Calculated properties

formula; symmetry; theory; remark; atomic volume [A^3/atom]; expt.
Pb5CdSe6; C2/m, No. 12; r²SCAN; -; 28.4; -
KSrRhH6; F-43m, No. 216; PET-OMat-S (machine-learned potential); -; 13.1; -
Ca4InSb; P4/mmm, No. 123; PET-MAD-S 1.6 (machine-learned potential); -; 35.8; -
Sr2MgSn; Fm-3m, No. 225; r2SCAN+D3(BJ)-ATM; -; 32.9; -
Co4InO8; F-43m, No. 216; GGA-PBEsol; -; 10.4; -
Sn4Cd2Te3S3; Amm2, No. 38; r²SCAN; -; 27.5; -
HfPdSi; Pnma; SevenNet-0 (machine-learned potential); -; 16.3; volume 16.05 Å³/atom (diffraction)
Ta4GaTe4S4; F-43m, No. 216; r²SCAN; -; 24.9; -
Sn2SiGe5C2; Cm, No. 8; GGA-PBEsol; -; 19.5; -
Cu2Bi2HfO4SeS; Cmcm, No. 63; GGA-PBEsol; -; 14.6; -
InGaSbBi; I212121; GGA-PBEsol; -; 32.9; -
SrFeRhAs2; I-4m2, No. 119; PET-OMat-S (machine-learned potential); -; 19.5; -
KTlSe2; I4/mcm, No. 140; LDA; -; 27.1; -
Ti2Pd3Ag; P4/mmm, No. 123; EAM (force field); -; 16.4; -
Th2Al2C3; Pnnm, No. 58; r2SCAN+SOC; -; 15.8; -
Cd4HgS3Te2; Cm, No. 8; r2SCAN+D4; -; 28.6; -
tantalum dihydride (TaH2); Fm-3m, No. 225; r²SCAN; -; 7.7; -
CsRbNa4As2; Pmm2; SevenNet-0 (machine-learned potential); doubtful: it relaxed to a cell whose proportions differ from the given one's by over 8%; 34.9; -
CsAg3Te2; C2/m, No. 12; r²SCAN; -; 39.4; -
Fe2CrMn; Immm, No. 71; GGA-PBEsol; -; 10.8; -
Ta3TiSi4; Cmc2_1, No. 36; HSE06; -; 15.0; -
Ti8AgAuGa6; I4/mmm; GGA-PBEsol; -; 15.4; -
CsKO8BrCl; R3m, No. 160; SevenNet-l3i5 (machine-learned potential); -; 19.5; -
Cd4TeSe3; P-43m, No. 215; BLYP; -; 32.6; -
CrCuAl; P4/nmm; GGA-PBEsol; -; 12.2; -
VMnFeCo; F-43m; GGA-PBEsol; doubtful; 11.3; -
Ca3Zn2Ga; P4/mmm, No. 123; PET-OMat-S (machine-learned potential); -; 25.0; -
alpha-PbO2-type magnesium fluoride; -; HSE06; -; 10.8; MgF2 (P42/mnm): volume 10.73 Å³/atom (diffraction)
Pd3NiSe8; C2/m, No. 12; rVV10; -; 20.6; -
Hg4ZnCd5S6Te4; Cm, No. 8; SevenNet-0 (machine-learned potential); -; 29.6; -
Cu2CoBr4; I-42m, No. 121; GGA-PBEsol; -; 23.9; -
Ba2Ag2CoO2Se2; I4/mmm; SevenNet-0 (machine-learned potential); -; 20.6; volume 19.85 Å³/atom (298 K, diffraction)